Simulation summary

hexagonal Pd-In compound Pd$_2$In$_3$ (P6$_3$/mmc) by HSE06 -> formation energy -0.5 eV/atom; vs lab value: Pd2In3 (P-3m1): formation enthalpy = -276.1 kJ/mol (powder, 320 K, tin solution calorimetry)
CaMg2Ag4 (I4/mmm) by HSE06 -> computed band gap 0.0 eV
tetragonal zinc indium antimonide (Zn$_2$InSb$_2$) (I4/mmm) by WC -> density of states within about 0.2 eV of the Fermi level 0.347 states/eV per atom
tetragonal Ga$_3$AlAu$_2$Cu$_2$Ta$_{16}$ (I422) by PET-MAD-S 1.6 (machine-learned potential) -> volume 17 Å³/atom